Calculated properties

C26H34N4 (P-1)
functional: GAM
calculated band gap Eg: 1.76 eV

Mg2N (R-3m)
functional: rVV10
electronic density of states near the Fermi level (within about 0.2 eV): 0.297 states/eV per atom
Fermi-surface average of vF: 5.395 10⁵ m/s

Fe4Ir2GaGe (P-4m2)
functional: HSE06
enthalpy of formation: -0.33 eV per atom

POCl3 (Pmn21)
functional: mBJ
median energy of optical transitions: 12.66 eV

Ga4AlBP6 (P3m1)
functional: GW (G0W0 from HSE06)
calculated band gap Eg: 1.79 eV

Ba6HfSn3O14 (Amm2)
functional: MACE-MPA-0+D3(BJ) (machine-learned potential)
B0: 121 GPa

ordered MoS0.5Se1.5 (Pmm2)
functional: PET-OMAD-S+D3(BJ) (machine-learned potential)
energy relative to the P21/m ordering: -0.273 meV atom⁻¹

ordered Mg0.25Cd0.75S0.5Se0.5 (R3m)
functional: OFR2
calculated minimum vertical band gap: 0.582 eV

W2FeB2 (P4/mbm), +1.5% uniaxial strain along [001], other dimensions held
functional: PBEsol
mean NN distance: 2.126 Å
distance from tungsten to the closest atom in its first coordination shell: 2.316 Å
d_max from W to its first coordination shell: 2.344 Å

In3Sn4 (C2/m)
functional: PET-OMAD-S (machine-learned potential)
cell volume per atom: 28.5 Å³ per atom

Cu2InAlO4 (P2/m), +1% biaxial strain in the (100) plane, other dimensions held
functional: PBEsol
energy relative to the unstrained structure: 2.551 meV atom⁻¹
⟨σ∥⟩ (tension positive): 3.772 GPa

Hf3RhFe2Al3 (P-62m)
functional: r2SCAN
c33: 184.2 GPa
c44: 96.93 GPa
νH: 0.336
longitudinal wave velocity of the polycrystalline aggregate: 4.981 km s⁻¹
transverse sound velocity vt of the polycrystalline aggregate: 2.476 km s⁻¹
θD^el: 330.0 K

FeCo2Ni9 (P4/mmm), at 8 GPa
functional: PBEsol
cell volume per atom: 10.1 Å³ per atom

NaSrRhF6 (P312), +2.4% biaxial strain in the (0001) plane
functional: DD-RSH-CAM
remark: doubtful: the step to a band edge, which was taken from another method's bands, may not hold here
calculated band gap Eg: 9.35 eV

V2MoNi (P4/mmm), at 3 GPa
functional: LDA
remark: doubtful
Fermi-surface average of vF: 2.442 10⁵ m/s

Ga2AlN3 (C222)
functional: GAM
enthalpy of formation: -0.36 eV per atom

HfSn3S6Se2 (P3m1), -3% biaxial strain in the (10-10) plane
functional: r²SCAN+rVV10
calculated minimum vertical band gap: 1.040 eV

Mn3Sn (P63/mmc)
functional: MS-PBEl
electronic density of states near the Fermi level (within about 0.2 eV): 0.648 states/eV per atom
spin polarization near the Fermi level: -6.16 %
largest local spin magnetic moment μ_spin: 1.762 μ_B
experimental value: ordered moment 3 μB (for Mn, by neutron diffraction)

CuAg3Au3In3 (P3m1)
functional: PET-OMat-S (machine-learned potential)
cell volume per atom: 20.6 Å³ per atom

tetragonal tungsten bronze K2LaNb5O15 (P4/mbm), -3.6% biaxial strain in the (001) plane
functional: BEEF-vdW
calculated band gap Eg: 1.96 eV

C4H6O2 (P21/c), at 6 GPa
functional: HSE06+D3
cell volume per atom: 6.8 Å³ per atom
experimental value: C4H6O2 (P21/c) at ambient pressure: volume 8.96 Å³/atom (180 K, diffraction)

AuAgCu2In2 (P3m1)
functional: revTPSS
electronic density of states near the Fermi level (within about 0.2 eV): 0.233 states/eV per atom

thortveitite-type Sc2Ge2O7, at 3 GPa
functional: BEEF-vdW
photon energy at which the absorption coefficient reaches 10 μm⁻¹: 4.813 eV
reflectance at 589 nm: 11.21 %
real part of the complex refractive index at 589 nm: 2.007
extinction coefficient κ (λ = 589 nm): 0.000
real part of the complex refractive index at 193 nm: 2.269
extinction coefficient κ (λ = 193 nm): 1.024
experimental value: Sc2Ge2O7 (C2/m) at ambient pressure: refractive index 1.847

Ba3FeNb2O9 (P-3m1)
functional: PET-OMat-S (machine-learned potential)
c44: 43.10 GPa
νH: 0.291
longitudinal wave velocity of the polycrystalline aggregate: 5.487 km s⁻¹
transverse sound velocity vt of the polycrystalline aggregate: 2.977 km s⁻¹
θD^el: 406.5 K

Na2Ga2GeSn (P-6m2)
functional: SevenNet-l3i5 (machine-learned potential)
frequency of the lowest Γ-point optical mode (negative values denote imaginary frequencies): -108.9 1/cm

ordered Al0.5In1.5Ge2O7 (R-3m)
functional: PBEsol
hole effective mass (harmonic mean over directions): 2.091 m_e

Lu3Ga2Al2N7 (R3m)
functional: r2SCAN
hole effective mass (harmonic mean over directions): 0.443 m_e

ordered Hf0.8Ti0.2SSe (P3m1), +2% biaxial strain in the (0001) plane
functional: PET-MAD-S 1.6+D3(BJ) (machine-learned potential)
cell volume per atom: 23.8 Å³ per atom

NaHF2 (R-3m)
functional: N12
B0: 36 GPa

CsAlS2 (C2/c), -2.25% uniaxial strain along [010], other dimensions held
functional: PBE0-1/3
calculated minimum vertical band gap: 5.897 eV

Cu2HgGeSeTe3 (Cm), -1.2% biaxial strain in the (001) plane
functional: r2SCAN
calculated band gap Eg: 0.00 eV

GaAlBP3 (Cm)
functional: SevenNet-0 (machine-learned potential)
B0: 97 GPa